Q: What does r2SCAN meta-GGA give for cristobalite-type boron arsenate (temperature: 300)?
A: The lattice thermal conductivity in its best direction at 300 K by the Boltzmann equation in r2SCAN is 44.71 W/(m K), the mean lattice thermal conductivity with one isotope of each element at 300 K by the Boltzmann equation in r2SCAN is 42.34 W/(m K), the share of the heat-carrying phonons' scattering that is by four-phonon collisions at 300 K by the Boltzmann equation in r2SCAN is 11.0 %, the free path beyond which half of the heat is carried at 300 K by the Boltzmann equation in r2SCAN is 82.7 nm, the lattice thermal conductivity along a at 300 K by the Boltzmann equation in r2SCAN is 44.71 W/(m K) and the lattice thermal conductivity along b at 300 K by the Boltzmann equation in r2SCAN is 44.71 W/(m K).

Q: What does r2SCAN meta-GGA give for orthorhombic sodium barium bromide NaBaBr3 (Pnma, No. 62) (temperature: 300)?
A: The lattice thermal conductivity in its best direction at 300 K by the Boltzmann equation in r2SCAN is 0.49 W/(m K), the mean lattice thermal conductivity with one isotope of each element at 300 K by the Boltzmann equation in r2SCAN is 0.42 W/(m K), the share of the heat-carrying phonons' scattering that is by four-phonon collisions at 300 K by the Boltzmann equation in r2SCAN is 24.0 %, the free path beyond which half of the heat is carried at 300 K by the Boltzmann equation in r2SCAN is 3.8 nm, the lattice thermal conductivity along a at 300 K by the Boltzmann equation in r2SCAN is 0.49 W/(m K) and the lattice thermal conductivity along b at 300 K by the Boltzmann equation in r2SCAN is 0.40 W/(m K).

Q: What does r2SCAN+rVV10 give for orthorhombic cesium indium bismuth antimonide Cs4In2BiSb3 (Cmcm, No. 63) (temperature: 300)?
A: The lattice thermal conductivity in its best direction at 300 K by the Boltzmann equation in r2SCAN is 0.42 W/(m K), the mean lattice thermal conductivity with one isotope of each element at 300 K by the Boltzmann equation in r2SCAN is 0.28 W/(m K), the share of the heat-carrying phonons' scattering that is by four-phonon collisions at 300 K by the Boltzmann equation in r2SCAN is 19.5 %, the free path beyond which half of the heat is carried at 300 K by the Boltzmann equation in r2SCAN is 10.6 nm, the lattice thermal conductivity along a at 300 K by the Boltzmann equation in r2SCAN is 0.42 W/(m K) and the lattice thermal conductivity along b at 300 K by the Boltzmann equation in r2SCAN is 0.16 W/(m K).

Task: estimate the r2SCAN meta-GGA result for Mg2Al2Ta2O9 (P-3c1) (temperature: 300).
Answer: lattice thermal conductivity in its best direction at 300 K by the Boltzmann equation in r2SCAN 8.20 W/(m K), mean lattice thermal conductivity with one isotope of each element at 300 K by the Boltzmann equation in r2SCAN 6.72 W/(m K), share of the heat-carrying phonons' scattering that is by four-phonon collisions at 300 K by the Boltzmann equation in r2SCAN 2.6 %, free path beyond which half of the heat is carried at 300 K by the Boltzmann equation in r2SCAN 56.9 nm, lattice thermal conductivity along a at 300 K by the Boltzmann equation in r2SCAN 5.86 W/(m K) and lattice thermal conductivity along b at 300 K by the Boltzmann equation in r2SCAN 5.86 W/(m K)

Q: What does r2SCAN meta-GGA give for calcite-type aluminum orthoborate (temperature: 300)?
A: The lattice thermal conductivity in its best direction at 300 K by the Boltzmann equation in r2SCAN is 45.19 W/(m K), the mean lattice thermal conductivity with one isotope of each element at 300 K by the Boltzmann equation in r2SCAN is 44.93 W/(m K), the share of the heat-carrying phonons' scattering that is by four-phonon collisions at 300 K by the Boltzmann equation in r2SCAN is 3.4 %, the free path beyond which half of the heat is carried at 300 K by the Boltzmann equation in r2SCAN is 36.5 nm, the lattice thermal conductivity along a at 300 K by the Boltzmann equation in r2SCAN is 45.19 W/(m K) and the lattice thermal conductivity along b at 300 K by the Boltzmann equation in r2SCAN is 45.19 W/(m K).

Q: What does r2SCAN meta-GGA give for monoclinic ordered Mg0.75Hg0.25As4 (C2, No. 5) (temperature: 300)?
A: The lattice thermal conductivity in its best direction at 300 K by the Boltzmann equation in r2SCAN is 0.97 W/(m K), the mean lattice thermal conductivity with one isotope of each element at 300 K by the Boltzmann equation in r2SCAN is 0.84 W/(m K), the share of the heat-carrying phonons' scattering that is by four-phonon collisions at 300 K by the Boltzmann equation in r2SCAN is 14.0 %, the free path beyond which half of the heat is carried at 300 K by the Boltzmann equation in r2SCAN is 10.1 nm, the lattice thermal conductivity along a at 300 K by the Boltzmann equation in r2SCAN is 0.97 W/(m K) and the lattice thermal conductivity along b at 300 K by the Boltzmann equation in r2SCAN is 0.97 W/(m K).

Task: estimate the r2SCAN meta-GGA result for rhombohedral Bi6SeO12 (R-3, No. 148).
Answer: lattice thermal conductivity in its best direction at 300 K by the Boltzmann equation in r2SCAN 2.31 W/(m K)

Task: estimate the r2SCAN meta-GGA result for triclinic ordered Mg0.25Hg0.75As4 (P-1, No. 2).
Answer: lattice thermal conductivity in its best direction at 300 K by the Boltzmann equation in r2SCAN 0.63 W/(m K)

Q: What does r2SCAN+rVV10 give for trigonal ordered WSe1.5S0.5 (P3m1, No. 156) (temperature: 300)?
A: The lattice thermal conductivity in its best direction at 300 K by the Boltzmann equation in r2SCAN is 69.68 W/(m K), the mean lattice thermal conductivity with one isotope of each element at 300 K by the Boltzmann equation in r2SCAN is 50.77 W/(m K), the share of the heat-carrying phonons' scattering that is by four-phonon collisions at 300 K by the Boltzmann equation in r2SCAN is 2.4 %, the free path beyond which half of the heat is carried at 300 K by the Boltzmann equation in r2SCAN is 178.4 nm, the lattice thermal conductivity along a at 300 K by the Boltzmann equation in r2SCAN is 69.68 W/(m K) and the lattice thermal conductivity along b at 300 K by the Boltzmann equation in r2SCAN is 69.68 W/(m K).

Task: estimate the r2SCAN meta-GGA result for Ga11O15N (P1).
Answer: lattice thermal conductivity in its best direction at 300 K by the Boltzmann equation in r2SCAN 14.33 W/(m K)

Q: What does r2SCAN meta-GGA give for CaPd3O6 (Cmmm) (temperature: 300)?
A: The lattice thermal conductivity in its best direction at 300 K by the Boltzmann equation in r2SCAN is 44.23 W/(m K), the mean lattice thermal conductivity with one isotope of each element at 300 K by the Boltzmann equation in r2SCAN is 42.34 W/(m K), the share of the heat-carrying phonons' scattering that is by four-phonon collisions at 300 K by the Boltzmann equation in r2SCAN is 5.1 %, the free path beyond which half of the heat is carried at 300 K by the Boltzmann equation in r2SCAN is 155.5 nm, the lattice thermal conductivity along a at 300 K by the Boltzmann equation in r2SCAN is 41.86 W/(m K) and the lattice thermal conductivity along b at 300 K by the Boltzmann equation in r2SCAN is 35.03 W/(m K).

Q: What does r2SCAN+rVV10 give for orthorhombic silver aluminum selenide (Pna2_1, No. 33) (temperature: 300)?
A: The lattice thermal conductivity in its best direction at 300 K by the Boltzmann equation in r2SCAN is 0.69 W/(m K), the mean lattice thermal conductivity with one isotope of each element at 300 K by the Boltzmann equation in r2SCAN is 0.61 W/(m K), the share of the heat-carrying phonons' scattering that is by four-phonon collisions at 300 K by the Boltzmann equation in r2SCAN is 26.7 %, the free path beyond which half of the heat is carried at 300 K by the Boltzmann equation in r2SCAN is 9.1 nm, the lattice thermal conductivity along a at 300 K by the Boltzmann equation in r2SCAN is 0.51 W/(m K) and the lattice thermal conductivity along b at 300 K by the Boltzmann equation in r2SCAN is 0.69 W/(m K).

Q: What does r2SCAN meta-GGA give for orthorhombic beryllium gallium oxide BeGa2O4 (Pnma, No. 62)?
A: The lattice thermal conductivity in its best direction at 300 K by the Boltzmann equation in r2SCAN is 14.00 W/(m K) and the ratio of the lattice thermal conductivity to the linear expansion at 300 K in r2SCAN is 1.59 MW/m.

Task: estimate the r2SCAN meta-GGA result for tetragonal Zr2CoCuSn2 intermetallic (P-4m2, No. 115) (temperature: 300).
Answer: lattice thermal conductivity in its best direction at 300 K by the Boltzmann equation in r2SCAN 13.70 W/(m K), mean lattice thermal conductivity with one isotope of each element at 300 K by the Boltzmann equation in r2SCAN 13.60 W/(m K), share of the heat-carrying phonons' scattering that is by four-phonon collisions at 300 K by the Boltzmann equation in r2SCAN 3.7 %, free path beyond which half of the heat is carried at 300 K by the Boltzmann equation in r2SCAN 42.6 nm, lattice thermal conductivity along a at 300 K by the Boltzmann equation in r2SCAN 13.70 W/(m K) and lattice thermal conductivity along b at 300 K by the Boltzmann equation in r2SCAN 13.70 W/(m K)

Q: What does r2SCAN meta-GGA give for orthorhombic sodium zinc tin antimonide NaZnSnSb (P2_12_12_1, No. 19) (temperature: 300)?
A: The lattice thermal conductivity in its best direction at 300 K by the Boltzmann equation in r2SCAN is 1.38 W/(m K), the mean lattice thermal conductivity with one isotope of each element at 300 K by the Boltzmann equation in r2SCAN is 1.17 W/(m K), the share of the heat-carrying phonons' scattering that is by four-phonon collisions at 300 K by the Boltzmann equation in r2SCAN is 10.1 %, the free path beyond which half of the heat is carried at 300 K by the Boltzmann equation in r2SCAN is 31.0 nm, the lattice thermal conductivity along a at 300 K by the Boltzmann equation in r2SCAN is 1.14 W/(m K) and the lattice thermal conductivity along b at 300 K by the Boltzmann equation in r2SCAN is 0.97 W/(m K).

Task: estimate the r2SCAN meta-GGA result for Be7GeN6 (C222) (temperature: 300).
Answer: lattice thermal conductivity in its best direction at 300 K by the Boltzmann equation in r2SCAN 34.45 W/(m K), mean lattice thermal conductivity with one isotope of each element at 300 K by the Boltzmann equation in r2SCAN 32.59 W/(m K), share of the heat-carrying phonons' scattering that is by four-phonon collisions at 300 K by the Boltzmann equation in r2SCAN 1.9 %, free path beyond which half of the heat is carried at 300 K by the Boltzmann equation in r2SCAN 96.7 nm, lattice thermal conductivity along a at 300 K by the Boltzmann equation in r2SCAN 27.14 W/(m K) and lattice thermal conductivity along b at 300 K by the Boltzmann equation in r2SCAN 34.45 W/(m K)

Q: What does r2SCAN meta-GGA give for orthorhombic potassium aluminum oxide K5AlO4 (Pbca, No. 61) (temperature: 300)?
A: The lattice thermal conductivity in its best direction at 300 K by the Boltzmann equation in r2SCAN is 0.93 W/(m K), the mean lattice thermal conductivity with one isotope of each element at 300 K by the Boltzmann equation in r2SCAN is 0.89 W/(m K), the share of the heat-carrying phonons' scattering that is by four-phonon collisions at 300 K by the Boltzmann equation in r2SCAN is 12.3 %, the free path beyond which half of the heat is carried at 300 K by the Boltzmann equation in r2SCAN is 13.2 nm, the lattice thermal conductivity along a at 300 K by the Boltzmann equation in r2SCAN is 0.86 W/(m K) and the lattice thermal conductivity along b at 300 K by the Boltzmann equation in r2SCAN is 0.93 W/(m K).

Q: What does r2SCAN meta-GGA give for orthorhombic mercury phosphide HgP2 (Pna2_1, No. 33) (temperature: 300)?
A: The lattice thermal conductivity in its best direction at 300 K by the Boltzmann equation in r2SCAN is 2.52 W/(m K), the mean lattice thermal conductivity with one isotope of each element at 300 K by the Boltzmann equation in r2SCAN is 1.95 W/(m K), the share of the heat-carrying phonons' scattering that is by four-phonon collisions at 300 K by the Boltzmann equation in r2SCAN is 17.0 %, the free path beyond which half of the heat is carried at 300 K by the Boltzmann equation in r2SCAN is 97.9 nm, the lattice thermal conductivity along a at 300 K by the Boltzmann equation in r2SCAN is 1.99 W/(m K) and the lattice thermal conductivity along b at 300 K by the Boltzmann equation in r2SCAN is 1.31 W/(m K).

Q: What does r2SCAN meta-GGA give for Li2LuYFe2H12 (P3m1)?
A: The lattice thermal conductivity in its best direction at 300 K by the Boltzmann equation in r2SCAN is 7.22 W/(m K).

Task: estimate the r2SCAN meta-GGA result for tetragonal LuVIr2SbAs (P-4m2, No. 115) (temperature: 300).
Answer: lattice thermal conductivity in its best direction at 300 K by the Boltzmann equation in r2SCAN 10.44 W/(m K), mean lattice thermal conductivity with one isotope of each element at 300 K by the Boltzmann equation in r2SCAN 10.07 W/(m K), share of the heat-carrying phonons' scattering that is by four-phonon collisions at 300 K by the Boltzmann equation in r2SCAN 4.0 %, free path beyond which half of the heat is carried at 300 K by the Boltzmann equation in r2SCAN 56.4 nm, lattice thermal conductivity along a at 300 K by the Boltzmann equation in r2SCAN 10.44 W/(m K) and lattice thermal conductivity along b at 300 K by the Boltzmann equation in r2SCAN 10.44 W/(m K)

Task: estimate the r2SCAN meta-GGA result for monoclinic cesium copper niobium telluride Cs2CuNbTe4 (C2, No. 5).
Answer: lattice thermal conductivity in its best direction at 300 K by the Boltzmann equation in r2SCAN 0.88 W/(m K)

Task: estimate the r2SCAN meta-GGA result for cubic actinium arsenide AcAs (Fm-3m, No. 225) (temperature: 300).
Answer: lattice thermal conductivity in its best direction at 300 K by the Boltzmann equation in r2SCAN 10.05 W/(m K), mean lattice thermal conductivity with one isotope of each element at 300 K by the Boltzmann equation in r2SCAN 10.05 W/(m K), share of the heat-carrying phonons' scattering that is by four-phonon collisions at 300 K by the Boltzmann equation in r2SCAN 12.0 %, free path beyond which half of the heat is carried at 300 K by the Boltzmann equation in r2SCAN 48.2 nm, lattice thermal conductivity along a at 300 K by the Boltzmann equation in r2SCAN 10.05 W/(m K) and lattice thermal conductivity along b at 300 K by the Boltzmann equation in r2SCAN 10.05 W/(m K)

Task: estimate the r2SCAN meta-GGA result for monoclinic magnesium zinc antimonide MgZn2Sb3 (P2_1/c, No. 14) (temperature: 300).
Answer: lattice thermal conductivity in its best direction at 300 K by the Boltzmann equation in r2SCAN 1.52 W/(m K), mean lattice thermal conductivity with one isotope of each element at 300 K by the Boltzmann equation in r2SCAN 1.29 W/(m K), share of the heat-carrying phonons' scattering that is by four-phonon collisions at 300 K by the Boltzmann equation in r2SCAN 14.1 %, free path beyond which half of the heat is carried at 300 K by the Boltzmann equation in r2SCAN 55.5 nm, lattice thermal conductivity along a at 300 K by the Boltzmann equation in r2SCAN 1.30 W/(m K) and lattice thermal conductivity along b at 300 K by the Boltzmann equation in r2SCAN 1.09 W/(m K)

Q: What does r2SCAN meta-GGA give for cubic manganese(II) fluoride (Pa-3, No. 205) (temperature: 300) (remark: without scattering by spins)?
A: The lattice thermal conductivity in its best direction at 300 K by the Boltzmann equation in r2SCAN is 3.44 W/(m K), the mean lattice thermal conductivity with one isotope of each element at 300 K by the Boltzmann equation in r2SCAN is 3.44 W/(m K), the lattice thermal conductivity along a at 300 K by the Boltzmann equation in r2SCAN is 3.44 W/(m K), the lattice thermal conductivity along b at 300 K by the Boltzmann equation in r2SCAN is 3.44 W/(m K) and the lattice thermal conductivity along c at 300 K by the Boltzmann equation in r2SCAN is 3.44 W/(m K).
Measurements on MnF2 (P42/mnm) find a thermal conductivity of 7.7 W/(m K) (single crystal, along a, 300 K).

Q: What does r2SCAN+rVV10 give for Cs5SnBi2P (Pnma)?
A: The lattice thermal conductivity in its best direction at 300 K by the Boltzmann equation in r2SCAN is 0.23 W/(m K).

Task: estimate the r2SCAN meta-GGA result for hexagonal lutetium yttrium gallium oxide LuY2Ga3O9 (P6_3cm, No. 185) (temperature: 300).
Answer: lattice thermal conductivity in its best direction at 300 K by the Boltzmann equation in r2SCAN 15.17 W/(m K), mean lattice thermal conductivity with one isotope of each element at 300 K by the Boltzmann equation in r2SCAN 12.23 W/(m K), share of the heat-carrying phonons' scattering that is by four-phonon collisions at 300 K by the Boltzmann equation in r2SCAN 3.0 %, free path beyond which half of the heat is carried at 300 K by the Boltzmann equation in r2SCAN 115.1 nm, lattice thermal conductivity along a at 300 K by the Boltzmann equation in r2SCAN 10.63 W/(m K) and lattice thermal conductivity along b at 300 K by the Boltzmann equation in r2SCAN 10.63 W/(m K)

Task: estimate the r2SCAN meta-GGA result for hexagonal YGaO3 (P63cm).
Answer: lattice thermal conductivity in its best direction at 300 K by the Boltzmann equation in r2SCAN 14.72 W/(m K)

Q: What does r2SCAN+rVV10 give for hexagonal ordered W0.5Mo0.5S2 (P-6m2, No. 187) (temperature: 300)?
A: The lattice thermal conductivity in its best direction at 300 K by the Boltzmann equation in r2SCAN is 141.77 W/(m K), the mean lattice thermal conductivity with one isotope of each element at 300 K by the Boltzmann equation in r2SCAN is 120.28 W/(m K), the share of the heat-carrying phonons' scattering that is by four-phonon collisions at 300 K by the Boltzmann equation in r2SCAN is 3.6 %, the free path beyond which half of the heat is carried at 300 K by the Boltzmann equation in r2SCAN is 268.6 nm, the lattice thermal conductivity along a at 300 K by the Boltzmann equation in r2SCAN is 141.77 W/(m K) and the lattice thermal conductivity along b at 300 K by the Boltzmann equation in r2SCAN is 141.77 W/(m K).

Q: What does r2SCAN+rVV10 give for trigonal Be3PoTe2 (P3m1, No. 156) (temperature: 300)?
A: The lattice thermal conductivity in its best direction at 300 K by the Boltzmann equation in r2SCAN is 49.51 W/(m K), the mean lattice thermal conductivity with one isotope of each element at 300 K by the Boltzmann equation in r2SCAN is 58.08 W/(m K), the share of the heat-carrying phonons' scattering that is by four-phonon collisions at 300 K by the Boltzmann equation in r2SCAN is 8.9 %, the free path beyond which half of the heat is carried at 300 K by the Boltzmann equation in r2SCAN is 134.0 nm, the lattice thermal conductivity along a at 300 K by the Boltzmann equation in r2SCAN is 49.51 W/(m K) and the lattice thermal conductivity along b at 300 K by the Boltzmann equation in r2SCAN is 49.51 W/(m K).

Q: What does r2SCAN+rVV10 give for monoclinic Sr3LaBi3 intermetallic (Cc, No. 9)?
A: The lattice thermal conductivity in its best direction at 300 K by the Boltzmann equation in r2SCAN is 1.25 W/(m K).

Task: estimate the r2SCAN meta-GGA result for monoclinic titanium dioxide (C2/m, No. 12) (temperature: 300).
Answer: lattice thermal conductivity in its best direction at 300 K by the Boltzmann equation in r2SCAN 8.58 W/(m K), mean lattice thermal conductivity with one isotope of each element at 300 K by the Boltzmann equation in r2SCAN 5.65 W/(m K), share of the heat-carrying phonons' scattering that is by four-phonon collisions at 300 K by the Boltzmann equation in r2SCAN 13.7 %, free path beyond which half of the heat is carried at 300 K by the Boltzmann equation in r2SCAN 34.4 nm, lattice thermal conductivity along a at 300 K by the Boltzmann equation in r2SCAN 3.82 W/(m K) and lattice thermal conductivity along b at 300 K by the Boltzmann equation in r2SCAN 8.58 W/(m K)
Experiment gives TiO2 (P42/mnm) a thermal conductivity of 6.5 W/(m K) (in the basal plane, 295 K, time-domain thermoreflectance).

Q: What does r2SCAN meta-GGA give for rock-salt lanthanum phosphide (temperature: 300)?
A: The lattice thermal conductivity in its best direction at 300 K by the Boltzmann equation in r2SCAN is 13.27 W/(m K), the mean lattice thermal conductivity with one isotope of each element at 300 K by the Boltzmann equation in r2SCAN is 13.27 W/(m K), the share of the heat-carrying phonons' scattering that is by four-phonon collisions at 300 K by the Boltzmann equation in r2SCAN is 8.0 %, the free path beyond which half of the heat is carried at 300 K by the Boltzmann equation in r2SCAN is 75.4 nm, the lattice thermal conductivity along a at 300 K by the Boltzmann equation in r2SCAN is 13.27 W/(m K) and the lattice thermal conductivity along b at 300 K by the Boltzmann equation in r2SCAN is 13.27 W/(m K).